CrRh (P4/mmm), (110) surface, 5.5 Å film; HISS; calculated energy band gap: 0.0 eV
Hf2FeCu (Fm-3m), (110) surface, 4.5 Å film; PBEsol+DMFT; calculated energy band gap: 0.0 eV
BaCa2Au2 (No. 36), (110) surface plane, slab thickness = 8.3 Å; WC; calculated energy band gap: 0.0 eV
ZnGa2PoTe3 (Cm); HSE06 hybrid DFT; calculated energy band gap: 1.0 eV
Rb2PdCl3I (No. 38), (110) surface plane, slab thickness = 4.1 Å; GGA-PBEsol; calculated energy band gap: 1.9 eV
Hf2N (P-3m1); r2SCAN+SOC; calculated energy band gap: 0.0 eV
tetragonal scheelite lutetium niobate, (001) surface plane, slab thickness = 8.1 Å; HISS; calculated energy band gap: 6.1 eV
Cu3S2Cl2 (No. 199); WC; calculated energy band gap: 0.0 eV
ScRhCoIn (No. 216), (110) surface plane, slab thickness = 6.6 Å; HSE06 hybrid DFT; calculated energy band gap: 0.0 eV
MgTi3O6 (No. 148), (11-20) surface plane, slab thickness = 5.2 Å; HSE06 hybrid DFT; calculated energy band gap: 1.6 eV
lanthanum lutetium oxide (LaLuO3) (No. 156), (11-20) surface plane, slab thickness = 5.6 Å; GGA-PBEsol; calculated energy band gap: 2.5 eV [lab value: LaLuO3 (Pnma): optical gap 5.6 eV (at an unstated temperature, on a single crystal)]
SnSi2Ge6C (No. 8); r2SCAN+SOC; calculated energy band gap: 0.0 eV
SrIr2Si2, (100) film, about 8 Å thick (on the ordered crystal's own axes), with Ni for the outermost Ir; HISS; calculated energy band gap: 0.0 eV
TaRhP (Pnma), (001) surface, 10.7 Å film; HSE06 hybrid DFT; calculated energy band gap: 0.0 eV [lab value: bulk TaRhP (C37 (Co2Si type), Pnma): band gap 0 eV (a metal, no gap)]
MgLaIrGe2 (No. 119), (100) surface plane, slab thickness = 6.2 Å; r2SCAN meta-GGA; calculated energy band gap: 0.0 eV
CoNi3 (P4/mmm), (110) surface, 6.9 Å film; GGA-PBEsol; calculated energy band gap: 0.0 eV
LaAlSi2 (P-3m1), (11-20) surface, 10.4 Å film; rev-vdW-DF2; calculated energy band gap: 0.0 eV
MnRuSe2 (No. 115), 2D sheet, thickness of 2 layers; HSE06+D3(BJ) (remark: doubtful); calculated energy band gap: 0.0 eV
LaIrGe2Si (I4mm), (100) surface, 4.4 Å film; HSE06 hybrid DFT; calculated energy band gap: 0.0 eV
PtTe5 (No. 65); MS-B86bl; calculated energy band gap: 0.0 eV
SrNi2In2, slab model of the (001) surface, ~10 Å thick, indexed on the ordered crystal's axes, outermost In replaced by Sn; HISS+SOC; calculated energy band gap: 0.0 eV
CrIr (No. 123), (101) surface plane, slab thickness = 4.3 Å; HSE06 hybrid DFT; calculated energy band gap: 0.0 eV
In2PAs (No. 123), (110) surface plane, slab thickness = 8.3 Å; r2SCAN meta-GGA; calculated energy band gap: 0.0 eV
Mg2HgZn2Te5 (No. 44), (100) surface plane, slab thickness = 6.7 Å; r2SCAN meta-GGA; calculated energy band gap: 2.1 eV
RhAuIn4, slab model of the (101) surface, thickness ≈ 7 Å, indexed as {111} in the underlying cubic cell; r2SCAN meta-GGA; calculated energy band gap: 0.0 eV
dihafnium silicide (Hf2Si) (No. 189), (10-10) surface plane, slab thickness = 12.5 Å; v2-sregTM; calculated energy band gap: 0.0 eV
Bi5SbS4Te5 (No. 8), 2D sheet, 1-layer; r2SCAN+D3(BJ); calculated energy band gap: 1.4 eV
SrSbS2I (No. 11), (010) surface plane, slab thickness = 7.9 Å; HSE06 hybrid DFT; calculated energy band gap: 2.7 eV
ScAuSn (P63mc), (10-10) surface, 3.9 Å film; GGA-PBEsol; calculated energy band gap: 0.0 eV
aluminum tantalate (AlTaO4) (No. 13); HSE06 hybrid DFT; calculated energy band gap: 5.2 eV
ZrSn2S5Se (No. 8), 2D sheet, thickness of 2 layers; HISS; calculated energy band gap: 1.7 eV
In2AlGa2P3S3 (No. 25); TASK; calculated energy band gap: 2.3 eV